{"compound": "silver bismuth disulfide", "space_group": "R3̄m, #166", "method": "DFT (r2SCAN)", "theoretical smallest direct gap [eV]": 1.531}
{"compound": "BaCa3Pd6Cu2", "space_group": "R3m", "method": "DFT (PBEsol)", "formation energy [eV per atom]": -0.55}
{"compound": "Y2GaAlN4", "space_group": "C2/m", "system": "+1% uniaxial strain along [010]", "method": "DFT (r2SCAN)", "hole mass (harmonic mean over directions) [m_e]": 0.564, "energy relative to the unstrained cell [meV/atom]": 0.512, "uniaxial stress, positive in tension [GPa]": 1.285}
{"compound": "strontium tungstate", "space_group": "P2/c, #13", "system": "-1.5% uniaxial deformation along [001]", "method": "MACE-MPA-0+D3(BJ) (machine-learned potential)", "volume [Å³ per atom]": 14.3}
{"compound": "AlInSbAs", "space_group": "P3m1, #156", "method": "DFT (r2SCAN)", "bulk modulus [GPa]": 57}
{"compound": "ordered Cu₅Al₀.₅In₀.₅", "space_group": "P6̄2m, #189", "system": "under biaxial strain of -2% in the (0001) plane", "method": "DFT (r2SCAN)", "volume [Å³ per atom]": 12.1}
{"compound": "Ga₅Ir₂Ba", "space_group": "Immm, #71", "method": "PET-OMAD-S (machine-learned potential)", "formation energy [eV per atom]": -0.48}
{"compound": "L10 IrNb", "system": "-1% uniaxial deformation along [001]", "method": "DFT (PBEsol)", "density of states within about 0.2 eV of the Fermi level [states/eV per atom]": 0.790, "mean Fermi velocity [10⁵ m/s]": 6.280, "uniaxial stress, positive in tension [GPa]": -3.530}
{"compound": "SrCo2O3", "space_group": "Cmmm", "method": "LAK", "remark": "doubtful: it includes the strain energy of another functional's geometry", "formation energy [eV per atom]": -1.76}
{"compound": "Hg3GeO4", "space_group": "P1", "system": "+1.5% biaxial strain in the (100) plane", "method": "DFT (LDA)", "mean electron effective mass [electron masses]": 0.62}
{"compound": "Sn₃Hf₂S₄Se₆", "space_group": "P3m1, #156", "method": "r²SCAN+rVV10", "mean electron effective mass [electron masses]": 0.51}
{"compound": "SnMn₃", "space_group": "P6₃/mmc, #194", "measured": "ordered moment 3 μB (for Mn, by neutron diffraction)", "method": "DFT (LDA)", "density of states within about 0.2 eV of the Fermi level [states/eV per atom]": 1.508, "spin polarisation near the Fermi level [%]": 57.11, "largest spin moment on one atom [μB]": 1.413}